Q: What does DFT-PBEsol give for ordered PdGa₀.₅Al₁.₅ (space group Fmm2)?
A: The formation energy from the elements is -0.53 eV/atom.

Task: estimate the PET-OMat-S (machine-learned potential) result for Bi1 Br3 Mg2 Pb1 (space group P4/mmm).
Answer: formation energy from the elements -0.81 eV/atom

Task: estimate the revPBE+D3(BJ) result for β-Si₃N₄ (initial space group P63/m) (remark: doubtful: it includes the strain energy of another functional's geometry).
Answer: formation energy from the elements -1.18 eV/atom
Measurements on it find a formation enthalpy of -1.226 eV/atom (powder, 298.15 K, fluorine combustion calorimetry).

Q: What does DFT-r2SCAN give for C5 Hf2 Si3 (space group P3m1)?
A: The formation energy from the elements is -0.24 eV/atom.

Q: What does DFT-PBE give for Ge4 Pb1 Sn5 (space group R3m)?
A: The formation energy from the elements is 0.10 eV/atom.

Task: estimate the rev-vdW-DF2 result for B3 Ga1 N2 P2 (space group P3m1).
Answer: formation energy from the elements 0.12 eV/atom

Task: estimate the r²SCAN+rVV10 result for InAl4GaN6 (space group P3m1).
Answer: formation energy from the elements -1.24 eV/atom

Q: What does PET-OMat-S (machine-learned potential) give for Co2 Pd1 (space group P6₃/mmc)?
A: The formation energy from the elements is 0.20 eV/atom.

Q: What does DFT-PBE give for N3 Nb1 Ta2 (space group P-6m2)?
A: The formation energy from the elements is -1.15 eV/atom.

Task: estimate the DFT-PBE result for Al1 Mn8 Nb3 (space group P3m1).
Answer: formation energy from the elements -0.18 eV/atom

Task: estimate the SevenNet-l3i5 (machine-learned potential) result for ordered Hf₀.₃₇₅Ti₀.₆₂₅N (space group P4/mmm).
Answer: formation energy from the elements -1.75 eV/atom

Task: estimate the DFT-PBE result for As1 In4 N1 P2 (space group R3m).
Answer: formation energy from the elements -0.02 eV/atom

Task: estimate the DFT-PBE result for Al1 V2 Zn1 (space group P4/mmm) (remark: doubtful: it includes the strain energy of another functional's geometry).
Answer: formation energy from the elements -0.12 eV/atom

Q: What does DFT-PBEsol give for Mo6 Sb1 Te8 (space group R-3)?
A: The formation energy from the elements is -0.17 eV/atom.

Q: What does rev-vdW-DF2 give for VSbS3 (space group P3m1)?
A: The formation energy from the elements is -0.52 eV/atom.

Task: estimate the DFT-PBEsol result for CaHfCu10 (space group P6/mmm).
Answer: formation energy from the elements -0.05 eV/atom